{"compound": "Ti5WC3", "space_group": "P3m1", "method": "HSE06 hybrid DFT", "calculated VBM–CBM gap [eV]": 0.00}
{"compound": "MgTiF6", "space_group": "R-3", "method": "revPBE0+SOC", "calculated smallest valence-to-conduction band gap at the same k-point [eV]": 7.657}
{"compound": "SnO2 (tin dioxide)", "space_group": "Ibam", "observed": "SnO2 (P42/mnm): volume = 11.92 Å³/atom (diffraction)", "method": "r²SCAN+D3(BJ)-ATM", "atomic volume [Å³ per atom]": 16.9}
{"compound": "Pd5Pt", "space_group": "P4/mmm", "method": "MACE-MPA-0 (machine-learned potential)", "enthalpy of formation [eV atom⁻¹]": -0.01}
{"compound": "ScNi4Ga", "space_group": "Cmmm", "method": "MACE-MPA-0 (machine-learned potential)", "remark": "without LO-TO splitting", "highest optical phonon frequency at Γ [cm-1]": 321}
{"compound": "NiAuSn", "space_group": "I4/mmm", "method": "SevenNet-0 (machine-learned potential)", "remark": "without LO-TO splitting", "highest optical phonon frequency at Γ [cm-1]": 177}
{"compound": "ordered Mg0.5Hg0.25Zn0.25Se", "space_group": "P3m1", "method": "GGA-PBEsol", "Debye temperature ΘD from the average sound velocity [K]": 203.6}
{"compound": "Au6BSn2", "space_group": "Fm-3m", "method": "r²SCAN+rVV10", "enthalpy of formation [eV atom⁻¹]": 0.17}